Calculated properties

crystal  symmetry  system  measured  functional  remark  result
VPd3Se4 (vanadium palladium selenide)  P-43m, No. 215  -  -  HSE06  without LO-TO splitting  highest phonon wavenumber at q = 0 (without LO–TO splitting) 355 1/cm
P2Se3  P-3m1, No. 164  on the lattice of As2Se3  -  r2SCAN+D3(BJ)  -  average nearest-neighbour interatomic distance 2.598 Å; ⟨d⟩ from the P site to its 6 NNs 2.644 Å
Al2BAs3  I-4m2  +0.75% biaxial strain in the (001) plane  -  PBEsol  without LO-TO splitting  highest phonon wavenumber at q = 0 (without LO–TO splitting) 575 1/cm
AgSb2Sn  P4mm, No. 99  -  -  PBEsol  without LO-TO splitting  highest phonon wavenumber at q = 0 (without LO–TO splitting) 105 1/cm
N  C2221  at 1 GPa  N2 (Pa-3): optical gap = 8.5 eV (film, 6 K, VUV absorption)  HSE06+D3  -  theoretical VBM–CBM gap 9.23 eV
ilmenite-type MgGeO3  R-3, No. 148  -  -  PET-OMAD-S (machine-learned potential)  -  Hill-averaged shear modulus G_H 94.97 GPa; Young's modulus (Voigt–Reuss–Hill average) 241.0 GPa; single-crystal elastic constant C11 347.6 GPa; single-crystal elastic constant C12 134.3 GPa; single-crystal elastic constant C13 87.22 GPa; single-crystal elastic constant C33 272.6 GPa
GaAlTeS  P3m1, No. 156  -1.6% biaxial strain in the (0001) plane  -  PET-OMAD-S+D3(BJ) (machine-learned potential)  -  average volume per atom 23.5 Å^3/atom
YMoO3 (yttrium molybdenum oxide)  Pnma, No. 62  +2.4% uniaxial strain along [001], other dimensions held  -  r2SCAN+D3(BJ)-ATM  not the ground state  theoretical VBM–CBM gap 0.65 eV
ordered BeSe0.4Te0.6  I-4m2, No. 119  at 6 GPa  -  PET-OMat-S (machine-learned potential)  -  average volume per atom 18.9 Å^3/atom
BAl3N3Sb  P3m1  -  -  r2SCAN+rVV10  -  softest optical mode frequency at q = 0 (negative if unstable) 45.33 1/cm
ordered Ge0.75Si0.25  P-4m2, No. 115  at 2 GPa  -  r2SCAN  -  average volume per atom 21.5 Å^3/atom
α-PbBiVO5  -  at 10 GPa  -  HSE06  -  theoretical VBM–CBM gap 3.61 eV
CuGa2Te4 (copper gallium telluride)  P-42m, No. 111  -  -  PBEsol  -  mean density of states in a window of roughly ±0.2 eV centred on E_F 0.486 states/eV per atom; Hill-averaged shear modulus G_H 16.08 GPa; Young's modulus (Voigt–Reuss–Hill average) 42.39 GPa; single-crystal elastic constant C11 53.80 GPa; single-crystal elastic constant C12 34.45 GPa; single-crystal elastic constant C13 30.05 GPa
Zn3Al  Pm-3m  -  -  HSE06  without LO-TO splitting  highest phonon wavenumber at q = 0 (without LO–TO splitting) 223 1/cm
ferroelectric LiNbO3  R3c  -  LiNbO3 (R-3): highest zone-centre phonon = 738 cm⁻¹ (powder, Raman scattering)  HSE06  without LO-TO splitting  highest phonon wavenumber at q = 0 (without LO–TO splitting) 915 1/cm
FeSi2  Fm-3m  +1% biaxial strain in the (111) plane  -  PBEsol  -  softest optical mode frequency at q = 0 (negative if unstable) 304.3 1/cm
AuGa2AlAs4 (gold gallium aluminum arsenide)  I-42m, No. 121  -  -  PET-OMAD-S (machine-learned potential)  -  K_0 68 GPa
Sr2ZnCdO2Se2  Cm, No. 8  -  -  PBEsol  -  theoretical smallest valence-to-conduction band gap at the same k-point 1.631 eV
ordered TaW0.5Mo0.5  Fm-3m, No. 225  -  -  vdW-DF-cx  -  softest optical mode frequency at q = 0 (negative if unstable) 168.5 1/cm
Heusler MnRh2Ge  -  -  -  r2SCAN  -  mean density of states in a window of roughly ±0.2 eV centred on E_F 0.293 states/eV per atom; average Fermi velocity 5.766 10⁵ m/s; spin polarization P close to the Fermi level 71.45 %; maximum spin magnetic moment on a single atom 3.955 Bohr magnetons
LaNiCuGa intermetallic  R3m, No. 160  -1.5% uniaxial strain along [1-100]  -  rev-vdW-DF2  -  mean density of states in a window of roughly ±0.2 eV centred on E_F 0.715 states/eV per atom; average Fermi velocity 3.929 10⁵ m/s
TiCuAl  Imma  -  -  MACE-MPA-0 (machine-learned potential)  -  softest optical mode frequency at q = 0 (negative if unstable) 88.06 1/cm
Mo2N (molybdenum nitride)  P-31m, No. 162  -  Mo2N (I41/amd): formation enthalpy = -69.61 kJ/mol (powder, 298 K, combustion calorimetry)  HSE06  -  E_form -0.24 eV atom⁻¹
Pt3Al intermetallic  Pm-3m, No. 221  -2.25% uniaxial strain along [111], other dimensions held  -  HSE06  -  softest optical mode frequency at q = 0 (negative if unstable) 107.4 1/cm